{"formula": "Mg2CeCu9 intermetallic", "sg": "P6_3/mmc", "case": "-2% biaxial strain in the (11-20) plane", "xc": "LDA", "out-of-plane strain ε⊥ for the (11-20) orientation [%]": 1.896}
{"formula": "cadmium iodide (CdI2)", "sg": "R3m", "observed": "volume 35.47 Å³/atom (diffraction)", "xc": "PBE+D3(BJ)", "volume [Å^3/atom]": 35.5}
{"formula": "GeO2", "sg": "Pccn", "case": "+4.5% biaxial strain in the (001) plane", "observed": "unstrained GeO2 (rutile, P42/mnm): band gap 4.68 eV (10 K, optical absorption)", "xc": "HSE06@PBE", "theoretical smallest direct gap [eV]": 4.625}
{"formula": "Bi2O2Se", "sg": "I4/mmm", "case": "at 4.5 GPa", "observed": "Bi2O2Se (I4/mmm) at ambient pressure: electron mass 0.37 m_e (along c)", "xc": "PBEsol", "effective mass of electrons [m_e]": 0.16}
{"formula": "zirconium niobium molybdenum nitride (ZrNb2MoN4)", "sg": "P-3m1", "xc": "PBEsol", "mean density of states in a window of roughly ±0.2 eV centred on EF [states/eV per atom]": 0.380, "isotropic shear modulus μ (Hill approximation) [GPa]": 193.5, "Young's modulus (Voigt–Reuss–Hill average) [GPa]": 481.8, "elastic stiffness constant C11 [GPa]": 497.6, "elastic stiffness constant C12 [GPa]": 204.2, "elastic stiffness constant C13 [GPa]": 185.7}
{"formula": "ruthenium zirconium sulfide (RuZrS4)", "sg": "Cmmm", "case": "at 2.5 GPa", "xc": "PBEsol", "unit cell dimension a [angstrom]": 8.021, "unit-cell edge length b [angstrom]": 8.137, "c-axis lattice parameter [angstrom]": 3.558, "D_calc [g/cm^3]": 4.585, "⟨dNN⟩ [angstrom]": 2.346, "average nearest-neighbor distance at the 6-coordinate Zr site [angstrom]": 2.500}
{"formula": "lithium carbide (LiC)", "sg": "Immm", "case": "+4.5% biaxial strain in the (001) plane, other dimensions held", "xc": "PBEsol", "theoretical band-gap energy [eV]": 3.48}
{"formula": "ordered AlP0.75As0.25", "sg": "Pm", "xc": "PBEsol", "unit cell dimension a [angstrom]": 9.562, "unit-cell edge length b [angstrom]": 3.906, "c-axis lattice parameter [angstrom]": 9.564, "D_calc [g/cm^3]": 2.720, "⟨dNN⟩ [angstrom]": 2.378, "β (conventional cell) [deg]": 109.5}
{"formula": "Ni", "sg": "Fm-3m", "observed": "bulk modulus 180 GPa (fcc, approximate value)", "xc": "PBE", "compression modulus [GPa]": 193}
{"formula": "ordered AlSe0.5S0.5", "sg": "P-6m2", "case": "+3% biaxial strain in the (0001) plane", "xc": "LDA", "directional harmonic mean hole mass ⟨1/mh*⟩⁻¹ [m_e]": 0.443}
{"formula": "ordered Zn0.25Cd0.75O", "sg": "P-43m", "case": "+1% biaxial strain in the (111) plane", "observed": "unstrained Zn0.25Cd0.75O (alloy, Fm-3m): optical gap 2.8 eV", "xc": "PBE", "theoretical band-gap energy [eV]": 0.00}
{"formula": "BiScSeTe2", "case": "sheet", "xc": "PBE", "⟨dNN⟩ [angstrom]": 2.939, "thickness between the outermost atoms [angstrom]": 6.986, "unit cell dimension a [angstrom]": 4.191, "average nearest-neighbor distance at the 6-coordinate Sc site [angstrom]": 2.890}
{"formula": "ordered W0.5Mo0.5Se2", "sg": "P-6m2", "xc": "LDA", "remark": "doubtful: it includes the strain energy of another functional's geometry", "heat of formation [eV per atom]": -0.67}
{"formula": "LaMnGa2 intermetallic", "sg": "P4/mmm", "xc": "r²SCAN", "magnetization M [μB per atom]": 0.88}
{"formula": "ScInAl2N4", "sg": "Pm", "xc": "PBE", "unit cell dimension a [angstrom]": 5.199, "unit-cell edge length b [angstrom]": 3.314, "c-axis lattice parameter [angstrom]": 5.914, "D_calc [g/cm^3]": 4.396, "⟨dNN⟩ [angstrom]": 1.957}
{"formula": "Li6CoSn2 intermetallic", "sg": "P-62m", "xc": "PET-OMat-S (machine-learned potential)", "heat of formation [eV per atom]": -0.08}
{"formula": "indium gallium aluminum phosphide (In2Ga3AlP6)", "sg": "P3m1", "xc": "GFN1-xTB (tight binding)", "remark": "without LO-TO splitting", "maximum zone-center phonon frequency (no LO-TO splitting) [1/cm]": 385}
{"formula": "calcium scandium tantalum oxide (Ca2ScTaO6)", "sg": "I4/m", "xc": "PBE", "remark": "doubtful", "effective mass of electrons [m_e]": 0.91}
{"formula": "GaAlP2", "sg": "P3m1", "xc": "PBE", "remark": "without LO-TO splitting", "maximum zone-center phonon frequency (no LO-TO splitting) [1/cm]": 429}
{"formula": "wurtzite CuCl", "sg": "P63mc", "case": "+1% biaxial strain in the (0001) plane", "observed": "unstrained CuCl (P63mc): volume 21.25 Å³/atom (diffraction)", "xc": "SevenNet-l3i5 (machine-learned potential)", "volume [Å^3/atom]": 19.9}
{"formula": "rhenium iron silicide (ReFe2Si)", "sg": "Fm-3m", "case": "on the lattice of MnFe2Si", "xc": "r²SCAN", "mean density of states in a window of roughly ±0.2 eV centred on EF [states/eV per atom]": 0.534, "avg. Fermi velocity vF [10⁵ m/s]": 3.666, "degree of spin polarisation around EF [%]": 76.51, "largest single-site spin moment (m_max) [μB]": 1.281}
{"formula": "CuPt-ordered In2AsSb", "sg": "R3m", "case": "+1% biaxial strain in the (10-10) plane", "observed": "InAs0.50Sb0.50 (alloy, zinc blende, F-43m): band gap 0.11 eV (film, 5 K, magneto-infrared transmission)", "xc": "LDA+SOC", "remark": "doubtful: the gap is so narrow that the bands may be crossed or inverted", "theoretical smallest direct gap [eV]": 0.038}
{"formula": "Sn2Ge2Se5S3", "case": "sheet, -1.2% biaxial strain in its plane", "xc": "PBEsol", "remark": "doubtful", "EA [eV]": 5.59}
{"formula": "NbGe", "sg": "Fm-3m", "xc": "PBE", "heat of formation [eV per atom]": -0.10}
{"formula": "ordered W0.375Mo0.625N", "sg": "Cm", "case": "+1.5% uniaxial strain along [001]", "xc": "r2SCAN+rVV10", "mean density of states in a window of roughly ±0.4 eV centred on EF [states/eV per atom]": 0.364, "strain energy [meV per atom]": 3.985, "stress along the uniaxial loading direction (positive for tension) [GPa]": 8.408}
{"formula": "PbHgSe2", "sg": "R3m", "xc": "PBE+D3(BJ)", "elastic stiffness constant C13 [GPa]": 14.79, "elastic stiffness constant C33 [GPa]": 27.00, "elastic stiffness constant C44 [GPa]": 1.89, "νH": 0.397}
{"formula": "zirconium chloride (ZrCl4)", "sg": "P2/c", "case": "-2% uniaxial strain along [100]", "xc": "r2SCAN+rVV10", "remark": "doubtful", "effective mass of electrons [m_e]": 3.15}
{"formula": "RbMnTe2", "sg": "I-4m2", "case": "+3% biaxial strain in the (100) plane", "observed": "unstrained RbMnTe2 (I-4m2): a = 4.539, c = 15.055 Å (single crystal, single-crystal X-ray diffraction)", "xc": "PBE", "c-axis lattice parameter [angstrom]": 15.25, "D_calc [g/cm^3]": 4.490, "⟨dNN⟩ [angstrom]": 2.951, "min. Te–1NN distance [angstrom]": 2.645, "d_max from Te to its first coordination shell [angstrom]": 2.663, "out-of-plane strain ε⊥ for the (100) orientation [%]": -2.273}
{"formula": "hafnium molybdenum silicide (HfMoSi)", "sg": "Pnma", "case": "+3% biaxial strain in the (001) plane", "xc": "PBEsol", "volume [Å^3/atom]": 16.8}
{"formula": "HfSiO4", "sg": "P-6m2", "observed": "HfSiO4 (I41/amd): highest zone-centre phonon 1022 cm⁻¹ (powder, Raman spectroscopy)", "xc": "PBEsol", "remark": "without LO-TO splitting", "maximum zone-center phonon frequency (no LO-TO splitting) [1/cm]": 1169}
{"formula": "Pt3Fe intermetallic", "sg": "P4/mmm", "case": "+2.4% biaxial strain in the (001) plane", "observed": "unstrained Pt3Fe (Pm-3m): ordered moment 3.3 μB (for Fe, neutron diffraction)", "xc": "PW91", "mean density of states in a window of roughly ±0.4 eV centred on EF [states/eV per atom]": 0.922, "largest single-site spin moment (m_max) [μB]": 3.358}
{"formula": "cesium tungsten iodide (Cs2WI6)", "sg": "Fm-3m", "xc": "PBEsol", "remark": "without LO-TO splitting", "maximum zone-center phonon frequency (no LO-TO splitting) [1/cm]": 164}